Calculations on NaFeH3 [P63/mmc] with PET-OMat-S (machine-learned potential) (remark: without LO-TO splitting) yield a highest zone-center phonon frequency of 1423 cm⁻¹.
Calculations on the (100) face of WPt₅ [#65] (film thickness 5.8 Å) with WC yield a density of states within about 0.2 eV of the Fermi level of 1.037 states/eV per atom.
Calculations on a neutral germanium antisite on the selenium site in PtGeS₂Se [#12] (30-atom supercell, elemental reference states) with PET-OMat-S (machine-learned potential) (remark: doubtful: it includes the strain energy of another functional's geometry) yield a formation energy of 1.44 eV.
When LaLuO3 (Pnma) is measured, the optical gap is 5.6 eV (at an unstated temperature, on a single crystal). With r2SCAN, we obtain for LaLuO₃ [#62] a theoretical widest gap near the Fermi level of 4.650 eV and a theoretical gap between filled and empty levels of 4.650 eV.
With PBEsol, we obtain for a neutral iridium vacancy in SrTaIr [#129] (cell size N_atoms = 24) a density of states within about 0.4 eV of the Fermi level of 0.816 states/eV per atom.
Calculations on GaB2As3 [Cm] with r2SCAN yield a shear modulus (Hill average) of 90.56 GPa, a Young's modulus (Hill average) of 213.7 GPa, a Poisson's ratio (Hill average) of 0.180, a longitudinal speed of sound in a polycrystal of 6.590 km/s, a transverse speed of sound in a polycrystal of 4.116 km/s and an elastic Debye temperature of 531.7 K.
With rev-vdW-DF2, we obtain for BiAsSe2Te [C2/m] a lattice constant a of 7.067 Å, a lattice constant b of 4.080 Å, a lattice constant c of 19.22 Å, a density of 6.879 g/cm³, a mean distance to the nearest neighbour of 2.825 Å and a mean distance from Te to its 6 nearest neighbours of 3.118 Å.
Calculations on the (110) face of BaCaAu₂ [#123] (film thickness 8.0 Å) with HSE06 (remark: doubtful: it includes the strain energy of another functional's geometry) yield a surface energy of 0.49 J/m².
With HSEsol, we obtain for the (001) face of HfTa₅Mo₆ [#71] (film thickness 20.4 Å) a work function of 4.88 eV.
With r2SCAN, we obtain for a neutral barium vacancy in BaPtZn [#194] (24-atom supercell, elemental reference states) a formation energy of 3.04 eV.
Calculations on Zr₂VSe₆ [#12] with HSE03 yield a theoretical band gap of 0.00 eV.
With SevenNet-0 (machine-learned potential), we obtain for Mg₅CdSSe₅ [#157] a formation energy of -1.17 eV per atom.
With PET-OMat-S+D3(BJ) (machine-learned potential), we obtain for a 2D form of ZrBrCl [#11] (2 layers thick) a cleavage energy of 0.34 J/m².
Calculations on the (100) face of Cu₂In₂Sb [#12] (film thickness 17.2 Å) with PBEsol yield a surface energy of 0.56 J/m².
Calculations on the (11-20) surface of SrAu2AgZn2 [P-3m1] (4.5 Å film) with optPBE-vdW (remark: doubtful: it includes the strain energy of another functional's geometry) yield a surface energy of 0.78 J/m².
With EV93, we obtain for a bromine dopant on a sulfur site (3-fold site) in Sb₂STe₂ [#8] (substituted fraction x = 1/6) (remark: doubtful) a net spin moment of the cell of 0.340 μB and a largest spin moment on one atom of 0.031 μB.
With HSE12, we obtain for the (010) face of SrHN [#62] (film thickness 5.8 Å) an electron affinity of 1.49 eV.
Calculations on ZnCu₂Ag₁₂ [#71] with PBEsol yield a volume of 15.8 Å³ per atom.
Calculations on a neutral lanthanum self-interstitial in La₆SnO₁₂ [#148] (cell size N_atoms = 38) with HSE06 yield a density of states within about 0.4 eV of the Fermi level of 0.641 states/eV per atom.
With PBE0@PBE, we obtain for a tin dopant on a germanium site (site 1 of 2) in Ge₃Si₃N₈ [#143] (substituted fraction x = 1/6) a theoretical widest gap near the Fermi level of 5.336 eV and a theoretical gap between filled and empty levels of 5.336 eV.
With SevenNet-0 (machine-learned potential), we obtain for Na₄LiRuO₄ [#5] a highest zone-centre vibration of the computed cell of 532.1 cm⁻¹ and an energy of mixing from Li5RuO4 and Na5RuO4 in the C2/m structure of 25.91 meV/atom.
With HSE06+D3(BJ), we obtain for a lanthanum dopant on a hafnium site (next to 3 S and 3 Se) in Hf₄S₄SeTe₃ [#156] (substituted fraction x = 1/12) (remark: doubtful: it includes the strain energy of another functional's geometry) a substitution energy of -0.31 eV.
Calculations on a neutral titanium vacancy (site 3 of 4) in Ti₄VAl₂C₃ [#160] (40-atom supercell, elemental reference states) with HSE06 (remark: doubtful: it includes the strain energy of another functional's geometry) yield a formation energy of 4.78 eV.
With PBEsol+D3, we obtain for Mg₂Cd₅HgS₈ [#42] a mean electron effective mass of 0.15 electron masses.